DFT results

[PBEsol] chalcopyrite CdGeAs2 (I-42d): average volume per atom = 25.0 Å3/atom
[vdW-DF3-opt2] rock-salt YS (Fm-3m): rigidity modulus μ of the isotropic aggregate = 46.2 GPa, tensile modulus (isotropic) = 121 GPa, orientation-averaged Poisson's ratio = 0.305, elastic modulus C11 = 255 GPa, elastic modulus C12 = 26.8 GPa, elastic modulus C13 = 26.8 GPa [experiment: shear modulus = 48.88 GPa (single crystal, isotropic average of ultrasonic single-crystal elastic constants), Young's modulus = 125.5 GPa (single crystal, isotropic average of ultrasonic single-crystal elastic constants), Poisson's ratio = 0.284 (single crystal, isotropic average of ultrasonic single-crystal elastic constants), C11 = 250 GPa, C12 = 20 GPa]
[BEEF-vdW] Ni3B (Pnma): cell length a = 5.212 angstrom, b-axis lattice constant = 6.675 angstrom, lattice constant c = 4.419 angstrom [experiment: a = 5.222, b = 6.617, c = 4.392 Å (polycrystal, 293 K, Guinier powder X-ray diffraction, on the paper's own axes)]
[vdW-DF3-opt2] orthorhombic lithium gallium sulfide: average volume per atom = 20.0 Å3/atom [experiment: volume = 19.90 Å³/atom (diffraction)]
[rVV10] CeN (Fm-3m): net magnetization = 0.26 Bohr magnetons per atom
[AM05] C15 TaV2: net magnetization = 0.00 Bohr magnetons per atom
[r²SCAN+rVV10] argyrodite-type Ag7AsS6: atomization energy per atom = 3.26 eV/atom
[HSE06, corrected for spin-orbit coupling] rock-salt RbI (Fm-3m): ΔH_f = -1.64 eV/atom [experiment: formation enthalpy = -330 kJ/mol (298 K, thermochemical table)]